Q: What does r2SCAN give for LaLu$_2$Co$_2$B$_2$O$_3$ [I4/mmm, tetragonal]?
A: The volume is 12.4 Å³ per atom.

Task: estimate the PBEsol+DMFT result for Pb3MnBi2O9 [P-3m1] (on the lattice of Ba3MnBi2O9).
Answer: largest lasting moment of a d shell in the paramagnet 3.242 μB and largest instantaneous moment of a d shell 3.434 μB

Q: What does r2SCAN+rVV10 give for PdAgCu$_3$ [C2/c, monoclinic]?
A: The density of states within about 0.2 eV of the Fermi level is 0.287 states/eV per atom.

Task: estimate the PBEsol result for Ti$_3$ZrBi$_2$P$_2$ [P$\bar{6}$m2, hexagonal].
Answer: density of states within about 0.4 eV of the Fermi level 0.520 states/eV per atom

Task: estimate the rev-vdW-DF2 result for LaClAt$_2$ [R3m, rhombohedral] (+2% biaxial strain in the (0001) plane).
Answer: calculated smallest direct gap 1.774 eV

Task: estimate the LAK result for SbAgSe$_2$ [R$\bar{3}$m, rhombohedral].
Answer: volume 25.8 Å³ per atom

Task: estimate the AM05 result for Mo$_3$Ni$_5$ [Pmm2, orthorhombic] (remark: doubtful: it includes the strain energy of another functional's geometry).
Answer: formation energy 0.04 eV per atom

Task: estimate the r2SCAN+D3(BJ) result for C$_6$H$_7$N$_3$O$_3$ [P2$_1$/c, monoclinic] (+1.6% biaxial strain in the (001) plane, other dimensions held) (remark: doubtful).
Answer: hole mass (harmonic mean over directions) 5.874 m_e

In experiments on SiC (P3m1), the volume is 10.34 Å³/atom (diffraction).
Task: estimate the r2SCAN result for 10H-SiC [P3m1, trigonal].
Answer: volume 10.3 Å³ per atom

Q: What does EAM (force field) give for Au$_7$Al [I4/mmm, tetragonal]?
A: The elastic constant C44 is 39.07 GPa, the Poisson's ratio (Hill average) is 0.416, the longitudinal speed of sound in a polycrystal is 3.275 km/s, the transverse speed of sound in a polycrystal is 1.239 km/s and the elastic Debye temperature is 162.8 K.

Task: estimate the PBEsol result for TiNi$_6$Ga [P4/mmm, tetragonal].
Answer: formation energy -0.44 eV per atom

Task: estimate the PBEsol result for Co$_2$Cu$_4$AgMg [Pmm2, orthorhombic].
Answer: density 8.347 g/cm³, mean distance to the nearest neighbour 2.519 Å, lattice constant a 2.629 Å, lattice constant b 3.536 Å, lattice constant c 10.79 Å and mean distance from the Mg site to its 12 nearest neighbours 2.658 Å

Q: What does PBEsol give for V3Mo4 [I4/mmm] (+1.5% biaxial strain in the (110) plane)?
A: The volume is 14.4 Å³ per atom.

Task: estimate the r2SCAN result for Cu$_2$HgGeSeTe$_3$ [Cm, monoclinic] (+1.2% biaxial strain in the (001) plane).
Answer: volume 27.5 Å³ per atom

Task: estimate the HSE06 result for AuTlI$_4$ [C2/m, monoclinic] (at 0.5 GPa).
Answer: volume 41.5 Å³ per atom

In the lab, SiO2 (P63/mmc) shows a volume of 15.23 Å³/atom (diffraction).
Q: What does rigid-ion Morse (force field) give for beta-tridymite SiO2 [P63/mmc]?
A: The volume is 17.0 Å³ per atom.